Calculated properties

With PET-OMat-S (machine-learned potential), we obtain for CuPt-ordered GaP0.5As0.5 (lattice parameters set to Al2PAs values) an elastic constant C44 of 37.92 GPa, a Poisson's ratio (Hill average) of 0.239, a longitudinal speed of sound in a polycrystal of 5.201 km/s, a transverse speed of sound in a polycrystal of 3.045 km/s and an elastic Debye temperature of 357.8 K. Calculations on Fe6PdNi in P4/mmm, no. 123 (ε_biax = -3% in the (001) plane) with r²SCAN yield a magnetic moment of 2.25 μB per atom. Calculations on aluminium nitride in P63/mmc, no. 194 (starting prototype: NiAs) with MEAM (force field) yield a volume of 9.0 Å³ per atom. Experimentally, AlN (P63mc) has a volume of 10.43 Å³/atom (diffraction). With GGA-PBEsol, we obtain for Mn4Se3Te in Cm (on the lattice of Zn4Se3Te) a magnetic moment of 2.35 μB per atom. Calculations on ordered PbHf0.5Zr0.5O3 in P4mm, no. 99 (ε_biax = -1% in the (100) plane) with GGA-PBEsol yield a lattice constant c of 16.71 Å, a density of 9.211 g/cm³, a mean distance to the nearest neighbour of 2.128 Å, a shortest distance from Pb to its first shell of neighbours of 2.543 Å, a longest distance from Pb to its first shell of neighbours of 2.558 Å and a strain normal to the (100) plane of 0.645 %. Calculations on WSSe in P-3m1, no. 164 with optB88-vdW yield a shear modulus (Hill average) of 35.52 GPa, a Young's modulus (Hill average) of 87.20 GPa, an elastic constant C11 of 207.0 GPa, an elastic constant C12 of 46.69 GPa and an elastic constant C13 of 11.37 GPa. With GGA-PBE, we obtain for ordered Sn0.5Ge0.5HfO4 in Cmm2, no. 35 (pressurized to 4 GPa) a hole mass (harmonic mean over directions) of 1.875 m_e. With PBE+U, we obtain for Dy2V2O7 in Fd-3m a lattice constant a of 10.11 Å. Measurements on it find a = 10.039 Å (X-ray diffraction). Calculations on CoZrH3 in Cmcm, no. 63 (spin-paired calculation) with vdW-DF2 yield a volume of 8.5 Å³ per atom. Calculations on SnCSi6 in R3m, no. 160 (ε_biax = +0.5% in the (0001) plane) with GGA-PBE yield a lattice constant a of 7.559 Å, a lattice constant c of 9.317 Å, a density of 3.233 g/cm³, a mean distance to the nearest neighbour of 2.182 Å, a shortest distance from C to its first shell of neighbours of 2.031 Å and a longest distance from C to its first shell of neighbours of 2.031 Å. With GGA-PBEsol, we obtain for metallic lead in Fm-3m, no. 225 an elastic constant C44 of 20.16 GPa. In experiments on it, the C44 is 14.4 GPa (fcc, single crystal, 298 K). With EAM (force field), we obtain for NiPd in R-3m, no. 166 a volume of 13.2 Å³ per atom.